MnO3Se (space group Pnma, orthorhombic); r2SCAN+U; modulus of rigidity (G): 43 GPa; Young modulus: 111 GPa
Co2PS3 (space group P2_1, monoclinic); r2SCAN; modulus of rigidity (G): 96 GPa; Young modulus: 232 GPa
half-Heusler TiCoSb (space group F-43m); r2SCAN; modulus of rigidity (G): 85 GPa; Young modulus: 215 GPa; vs experiment: Young's modulus 196 GPa (sound velocities)
B2GeMg2Rh5 (space group P4/mbm, tetragonal); r2SCAN; modulus of rigidity (G): 99 GPa; Young modulus: 257 GPa
ordered Sn0.5Ge0.5O2 (space group I-4, tetragonal); r2SCAN; modulus of rigidity (G): 10 GPa; Young modulus: 26 GPa
LuBi2O4Br (space group P4/mmm); r2SCAN; modulus of rigidity (G): 43 GPa; Young modulus: 110 GPa
NbRh4Pt4 (space group I4/mmm); r2SCAN; modulus of rigidity (G): 130 GPa; Young modulus: 335 GPa
Ta2GaN (space group P63/mmc); r2SCAN; modulus of rigidity (G): 109 GPa; Young modulus: 283 GPa
Co3Pt3Ti2 (space group Pmmm, orthorhombic); r2SCAN; modulus of rigidity (G): 119 GPa; Young modulus: 301 GPa
In8IrSc2 (space group P4/mmm, tetragonal); r2SCAN; modulus of rigidity (G): 29 GPa; Young modulus: 77 GPa
Ba3O7V2 (space group I4/mmm, tetragonal); r2SCAN; modulus of rigidity (G): 63 GPa; Young modulus: 163 GPa
double perovskite F6InK2Li; r2SCAN; modulus of rigidity (G): 26 GPa; Young modulus: 67 GPa
SrCu2Ga (space group R-3m); r2SCAN+rVV10; modulus of rigidity (G): 30 GPa; Young modulus: 77 GPa
Fe3Al2Ge (space group P63/mmc); r2SCAN; modulus of rigidity (G): 76 GPa; Young modulus: 193 GPa
alpha-GeTe (space group R3m, rhombohedral); r2SCAN+rVV10; modulus of rigidity (G): 29 GPa; Young modulus: 68 GPa; vs experiment: shear modulus 23.4 GPa (ultrasonic pulse-echo time of flight), Young's modulus 50.9 GPa (resonant ultrasound spectroscopy at room temperature)
MgAs2 (space group I4122); r2SCAN+rVV10; modulus of rigidity (G): 20 GPa; Young modulus: 52 GPa
Cd2Hg (space group I4/mmm, tetragonal); r2SCAN; modulus of rigidity (G): 12 GPa; Young modulus: 33 GPa
BaO9V4 (space group P2/c, monoclinic); r2SCAN+U; modulus of rigidity (G): 53 GPa; Young modulus: 132 GPa
Ni4Sn2Sr (space group I4/mcm, tetragonal); r2SCAN; modulus of rigidity (G): 38 GPa; Young modulus: 103 GPa
Ge3I2Te2 (space group R-3m, rhombohedral); r2SCAN+rVV10; modulus of rigidity (G): 18 GPa; Young modulus: 44.9 GPa
H4Li3Pd2 (space group C2/m, monoclinic); r2SCAN; modulus of rigidity (G): 32 GPa; Young modulus: 77 GPa
CeLi2MnO4 (space group I-4m2, tetragonal); r2SCAN+U; modulus of rigidity (G): 47 GPa; Young modulus: 120 GPa
MnPd5Zn2 (space group I4/mmm, tetragonal); r2SCAN; modulus of rigidity (G): 57 GPa; Young modulus: 153 GPa
CrIn4 (space group Im-3m); r2SCAN; modulus of rigidity (G): 35 GPa; Young modulus: 85 GPa